Computed values

[r2SCAN meta-GGA] MnInZrF9 in P3m1: density = 3.40 g/cm³, energy above competing phases = 36 meV/atom, cohesive energy = 4.91 eV/atom
[r²SCAN+rVV10] GdNaTe₂ in #166: density = 5.72 g/cm³, energy above competing phases = -105 meV/atom, cohesive energy = 4.16 eV/atom
[r²SCAN+U] manganese antimonate (MnSb₂O₆) in #136: net moment = 0.0 μB/atom; vs experimental value: MnSb2O6 (trigonal chiral layered, P321): saturation moment per atom 0.5444 μB (powder, in a saturating field, 2.4 K, pulsed-field magnetisation)
[DFT (PBE)] thulium niobate (TmNbO₄) in #15: energy of formation = -3.2 eV/atom
[r²SCAN+U] NiCs₃GeO₅ in #2: calculated least direct gap = 1.85 eV
[r2SCAN meta-GGA] GaCu₄NaO₄ in #88: net moment = 0.0 μB/atom
[HSE06 hybrid DFT] orthorhombic barium chloride in #62: calculated least direct gap = 6.35 eV
[r2SCAN meta-GGA] ReTl₂F₆ in #164: energy of formation = -2.2 eV/atom
[HSE06 hybrid DFT] OsCs₂O₄Cl₂ in #5: calculated band gap = 1.7 eV
[r²SCAN+rVV10] cesium sulfide (Cs₂S) in #194: density = 4.47 g/cm³, energy above competing phases = 34 meV/atom, cohesive energy = 2.79 eV/atom; vs experimental value: Cs2S (Pnma): density 4.15 g/cm³ (pycnometric), cohesive energy 2.74 eV per atom (heats of formation)
[DFT (PBE)] Sn₂Ti₉B₂S₆ in #187: shear modulus = 95 GPa, Young's modulus = 231 GPa
[r²SCAN+rVV10] GaSO₄F in #1: bulk modulus = 53 GPa
[r2SCAN meta-GGA] LaMoO3 in Pnma: density = 7.11 g/cm³, energy above competing phases = 75 meV/atom, cohesive energy = 6.43 eV/atom
[G0W0 from r²SCAN] BaRa₂I₆ in #139, start: r²SCAN: least direct gap by G0W0 from r2SCAN = 5.76 eV, excess of the least direct gap over the band gap by G0W0 from r2SCAN = 0.01 eV
[r2SCAN meta-GGA] Co₉Cu₂O₁₁ in #2: largest atomic moment = 2.51 μB, magnetisation = 0.00 T, lead of parallel spins over the best other order = -107 meV per magnetic atom
[r²SCAN+rVV10] Ca2P2Se6 in R-3: net moment = 0.0 μB/atom